Simulation summary

rVV10 run on GeAs2S2Te2 (space group R3m) finished: effective mass of electrons = 0.14 mₑ
r²SCAN run on PbAl₂HfO₆ (space group I4̄2m) finished: a = 5.225 Å, unit-cell edge length c = 7.538 Å, ρ_calc = 8.644 g/cm³, mean NN distance = 1.991 Å
MACE-MPA-0 (machine-learned potential) run on ordered Ta₅Ge₂.₅Si₀.₅ (space group Fmm2) finished: formation enthalpy = -0.41 eV per atom
HSE06@PBE run on NaIO₂H₂ (space group Cmcm) finished: calculated band gap Eg = 3.48 eV
SevenNet-0 (machine-learned potential) run on In₂GaAs₃ (space group Imm2) (remark: without LO-TO splitting) finished: ω_max(Γ) = 213 cm^-1
LDA (VWN) run on rock-salt YSe (space group Fm-3m), at 1 GPa finished: electronic DOS in a window of about ±0.2 eV centered on the Fermi energy = 0.489 states/eV per atom, mean carrier speed at the Fermi energy = 8.560 10⁵ m/s
AM05 run on cubic vanadium(IV) carbide finished: atomic volume = 8.8 Å³/atom [lab value: volume = 9.14 Å³/atom (diffraction)]
PBEsol run on Mg3ZnO4 (space group R-3m), -0.5% uniaxial strain along [0001] finished: energy relative to the unstrained structure = 0.215 meV per atom, uniaxial stress (+ tensile, − compressive) = -1.464 GPa